{"compound": "LaIn3O6", "space_group": "No. 26", "method": "r²SCAN", "ΔHf [eV atom⁻¹]": -2.3}
{"compound": "Cs3Sb2Br6Cl3", "space_group": "No. 164", "method": "HSE06", "calculated energy gap [eV]": 2.5}
{"compound": "Fe3Rh2", "space_group": "No. 166", "method": "r²SCAN", "largest local moment [μB]": 3.25, "saturation magnetization [T]": 2.01, "modulus of the electron spin polarization P(EF) [%]": 50, "magnetic energy difference ΔE = E_other − EFM (lowest-energy other order) [meV per magnetic atom]": 216, "expt.": "Fe0.6Rh0.4 (alloy): saturation moment per atom = 2.26 μB (0 K)"}
{"compound": "Zr7B3", "space_group": "No. 166", "method": "r²SCAN", "cell volume per atom [Å³/atom]": 18}
{"compound": "GaC", "space_group": "No. 164", "method": "r2SCAN+rVV10", "ΔHf [eV atom⁻¹]": 0.6}
{"compound": "MgAl2O4", "space_group": "P21", "method": "r²SCAN", "cell volume per atom [Å³/atom]": 12, "expt.": "MgAl2O4 (Fd-3m): volume = 9.42 Å³/atom (diffraction)"}
{"compound": "BiICl2", "space_group": "No. 63", "method": "r2SCAN+rVV10", "ΔHf [eV atom⁻¹]": -1.0}
{"compound": "MgVO2", "space_group": "No. 123", "method": "r2SCAN+U", "modulus of elasticity in shear [GPa]": 120, "modulus of elasticity in tension [GPa]": 293}
{"compound": "TiVGa", "space_group": "No. 194", "method": "PBEsol", "bulk modulus B0 [GPa]": 156}
{"compound": "Pd5Si2F2", "space_group": "I4/mmm", "method": "r²SCAN", "crystal density [g cm⁻³]": 7.75, "energy above the lowest-energy combination of other phases [meV per atom]": 308, "cohesive energy [eV atom⁻¹]": 4.55, "electronic density of states at the Fermi level N(EF) [per eV per atom]": 0.52}
{"compound": "Cd4SnAs4", "space_group": "No. 215", "method": "r2SCAN+rVV10", "magnetization M [μB/atom]": 0.0}
{"compound": "VSbF8", "space_group": "P1", "method": "r2SCAN+rVV10", "crystal density [g cm⁻³]": 3.40, "energy above the lowest-energy combination of other phases [meV per atom]": 51, "cohesive energy [eV atom⁻¹]": 4.25}
{"compound": "Ba3Ca2O5", "space_group": "No. 8", "method": "r²SCAN", "crystal density [g cm⁻³]": 5.20, "energy above the lowest-energy combination of other phases [meV per atom]": 88, "cohesive energy [eV atom⁻¹]": 5.30}
{"compound": "YAu3O6", "space_group": "R-3", "method": "r²SCAN", "magnetization M [μB/atom]": 0.0}
{"compound": "Ni2AlO4", "space_group": "No. 227", "method": "r2SCAN+U", "ΔHf [eV atom⁻¹]": -1.9}
{"compound": "ErNi2ScO5", "space_group": "No. 2", "method": "r2SCAN+U", "crystal density [g cm⁻³]": 7.16, "energy above the lowest-energy combination of other phases [meV per atom]": 41}
{"compound": "BaSnNbN3", "space_group": "No. 14", "method": "r²SCAN", "ΔHf [eV atom⁻¹]": -0.9}
{"compound": "Cs3As7", "space_group": "F-43m", "system": "(100) surface", "method": "r²SCAN", "surface formation energy [J/m^2]": 0.0}
{"compound": "Cd4MnFe4Al6S20", "space_group": "No. 121", "method": "r²SCAN", "bulk modulus B0 [GPa]": 42}
{"compound": "W5Si3", "space_group": "I4/mcm", "system": "(110) surface", "method": "r²SCAN", "vacuum work function [eV]": 4.8}
{"compound": "KVH3", "space_group": "Pm-3m", "system": "(110) surface", "method": "r2SCAN+rVV10", "surface formation energy [J/m^2]": 1.0}
{"compound": "Pd4Ag2Hg4Cd3S4", "space_group": "No. 115", "method": "r2SCAN+rVV10", "cell volume per atom [Å³/atom]": 20}
{"compound": "W7Se10S12", "space_group": "No. 1", "method": "r2SCAN+rVV10", "ΔHf [eV atom⁻¹]": -0.6}
{"compound": "Ni2Pt3", "space_group": "No. 65", "method": "r²SCAN", "crystal density [g cm⁻³]": 17.11, "energy above the lowest-energy combination of other phases [meV per atom]": 28, "cohesive energy [eV atom⁻¹]": 5.37, "electronic density of states at the Fermi level N(EF) [per eV per atom]": 1.15}
{"compound": "V3Si2O8", "space_group": "No. 7", "method": "r2SCAN+U", "largest local moment [μB]": 1.94, "saturation magnetization [T]": 0.00, "magnetic energy difference ΔE = E_other − EFM (lowest-energy other order) [meV per magnetic atom]": -93}
{"compound": "FeAlRh2O6", "space_group": "Pmma", "method": "r2SCAN+U", "bulk modulus B0 [GPa]": 232}
{"compound": "Au2Sc2SnS4", "space_group": "No. 12", "method": "r2SCAN+rVV10", "magnetization M [μB/atom]": 0.0}
{"compound": "MnIr4Ga", "space_group": "P-3m1", "system": "(01-12) surface", "method": "r²SCAN", "surface formation energy [J/m^2]": 1.8}
{"compound": "BaAg2SiS4", "space_group": "No. 121", "method": "r²SCAN", "cell volume per atom [Å³/atom]": 23}
{"compound": "TiMoC2", "space_group": "No. 166", "method": "PBEsol+DMFT at 600 K with a fixed double counting", "magnetic-ion share of the DMFT DOS at the gap edge where that share is smaller (0 if gapless or if a wide band sets the gap) [%]": 0.00}
{"compound": "CuSe2O5", "space_group": "C2/c", "method": "r2SCAN+U+rVV10", "cell volume per atom [Å³/atom]": 13, "expt.": "volume = 13.97 Å³/atom (292 K, diffraction)"}
{"compound": "Tl2CuFeGa2Te6", "space_group": "P-4m2", "method": "r2SCAN+rVV10", "largest local moment [μB]": 3.35, "saturation magnetization [T]": 0.00, "magnetic energy difference ΔE = E_other − EFM (lowest-energy other order) [meV per magnetic atom]": -357}